| formula | symmetry | functional | remark | enthalpy of formation [eV atom⁻¹] | experimental value |
|---|---|---|---|---|---|
| BaCrO4 | Pnma | r2SCANh | - | -2.48 | formation enthalpy -1446 kJ/mol, or -2.4978 eV/atom (298 K) |
| PtPb | P6_3/mmc, No. 194 | BEEF-vdW | - | -0.20 | formation enthalpy -69 kJ/mol (give or take 0.034, by direct synthesis calorimetry) |
| ZrO2 | P42/nmc | r2SCAN+D3 | - | -3.75 | ZrO2 (baddeleyite, P21/c): formation enthalpy -258.2 kcal/mol |
| Tl6SeI4 | P4/mnc, No. 128 | r2SCAN+rVV10, corrected for spin-orbit coupling | - | -0.58 | formation enthalpy -0.5745 eV/atom (298 K, EMF) |
| CsDyZnTe3 | Cmcm, No. 63 | revPBE+D3 | - | -1.04 | - |
| GdPd3 | Pm-3m, No. 221 | PBEsol | - | -0.85 | formation enthalpy -319 kJ/mol, or -0.826 eV/atom (powder, direct synthesis calorimetry) |
| delafossite CuInO2 | R-3m, No. 166 | PBE | - | -1.11 | - |
| CrF3 | R-3c | vdW-DF-cx | - | -2.67 | formation enthalpy -1159 kJ/mol, or -3.0031 eV/atom (hexagonal, 298 K) |
| Ba2YGaTe5 | Cmc2_1, No. 36 | r2SCANh | - | -1.61 | - |
| AuTeI | P21/c | r2SCAN-L | - | -0.14 | - |
| Ag7PbP3S12 | P2_1/c, No. 14 | PBE0 | it relaxed far from the starting structure | -0.32 | - |
| sulvanite Cu3VS4 | P-43m | revPBE | - | -0.58 | - |
| EuF3 | Pnma | r2SCAN+D4 | - | -4.03 | formation enthalpy -1584 kJ/mol |
| NdPO4 | P21/c | vdW-DF-cx | - | -3.10 | formation enthalpy -1965 kJ/mol (monazite, powder, 298.15 K, high temperature drop solution calorimetry) |
| empressite (AgTe) | - | rev-vdW-DF2 | - | -0.01 | - |
| L12 LaPd3 | Pm-3m, No. 221 | PET-MAD (a learned potential that was trained on r2SCAN), at its own relaxed structure and not DFT's | - | -0.85 | - |
| HgTe | F-43m | r2SCAN, corrected for spin-orbit coupling | - | -0.22 | formation enthalpy -32.2 kJ/mol (cubic, 298 K) |
| chalcopyrite AgFeSe2 | I-42d, No. 122 | BEEF-vdW | - | -0.20 | - |
| cubic Laves phase NdIr2 | - | HSEsol | - | -0.77 | formation enthalpy -202.8 kJ/mol (powder, direct synthesis calorimetry) |
| tetragonal Pt2Si | - | rev-vdW-DF2 | - | -0.68 | formation enthalpy -190 kJ/mol, or -0.64 eV/atom (298.15 K, calorimetry) |
| RbPb2Cl5 | P2_1/c, No. 14 | LAK | - | -1.79 | - |
| demicheleite-(I) (BiSI) | - | BLYP | it relaxed far from the starting structure | -0.40 | formation enthalpy -116.3 kJ/mol, or -0.4018 eV/atom (powder, 298 K, decomposition pressure measurements) |
| Ba5(BO3)3F | Pnma, No. 62 | SCAN | - | -3.17 | - |
| FeSb2O4 | P4_2/mbc, No. 135 | revPBE+D3 | D3 may have made this false | -1.15 | - |